compound, symmetry, case, lab value, method, remark, result
barium strontium silver sulfide BaSrAg4S4, "C2/m, No. 12", -, -, AM05, -, formation enthalpy -0.84 eV/atom
potassium rubidium thallium iodide K2RbTlI4, "P2/m, No. 10", -, -, PET-OMat-S (machine-learned potential), without LO-TO splitting, highest-frequency Γ mode without LO–TO splitting 106 1/cm
Mo4W5 intermetallic, "P-3m1, No. 164", sheared by +4.5% between the [1-100] and [0001] axes, -, r²SCAN+rVV10+SOC, -, electronic density of states near the Fermi level (within about 0.2 eV) 0.460 states/eV per atom; σ_shear 7.202 GPa
Cu2TiTe3, Imm2, -, -, PBEsol, -, formation enthalpy -0.18 eV/atom
YPtAu2 intermetallic, "I4/mmm, No. 139", -, -, PBEsol, -, mean ρ_0 × λ over crystal directions 15.51 10⁻¹⁶ Ω m²; ρ_0λ within the basal plane 15.25 10⁻¹⁶ Ω m²; out-of-plane (c-axis) ρλ product 16.05 10⁻¹⁶ Ω m²; Poisson's ratio (Hill) 0.386; aggregate compressional wave velocity V_P 3.576 km/s; transverse elastic wave velocity in the polycrystal 1.541 km/s
MoSi2-type AlAu2, -, under biaxial strain of -1% in the (001) plane, -, PBEsol+SOC, -, volume 15.9 Å3/atom
ordered Ta0.5Nb0.5W, "Fm-3m, No. 225", -, -, PBEsol+DMFT, -, max. long-lived d moment (PM state) 0.000 μB; highest instantaneous on-site magnetic moment of the d electrons 1.700 μB; ratio of the quasiparticle effective mass to the band mass 1.016
cesium silver chloride Cs5AgCl4, "I4/mmm, No. 139", -1.6% [001] uniaxial strain, -, PBEsol, -, calculated VBM–CBM gap 1.36 eV
FeBaSO6, "P312, No. 149", -, -, PBEsol, without LO-TO splitting, highest-frequency Γ mode without LO–TO splitting 768 1/cm
zinc aluminum tin nitride ZnAl2SnN4, "I-4, No. 82", -, -, mBJ, -, harmonic average of the effective mass of holes over crystal directions 0.816 m_0
VW intermetallic, "Amm2, No. 38", -, -, r²SCAN, -, electron-phonon mass enhancement parameter λ 0.547; mean free path of electrons at 300 K 6.240 nm
InGa3As4, Pmm2, +1% biaxial strain in the (010) plane, -, vdW-DF3-opt2, -, volume 24.6 Å3/atom
NbRu5 intermetallic, "P-62m, No. 189", -, -, PET-OMAD-S (machine-learned potential), -, lowest zone-center optical phonon frequency (negative if imaginary) 162.1 1/cm
scheelite-type MoCaO4, "I41/a, No. 88", +1.5% [110] uniaxial strain, "unstrained MoCaO4 (I41/a): volume 12.99 Å³/atom (298 K, diffraction)", r²SCAN, -, volume 13.0 Å3/atom
ordered LaSb0.75As0.25, "Pm-3m, No. 221", -, -, LDA, -, formation enthalpy -1.30 eV/atom
SrCa3Te4, Cmmm, -, -, PBEsol, -, average ε_∞ 6.702; long-wavelength index of refraction (isotropic average) 2.589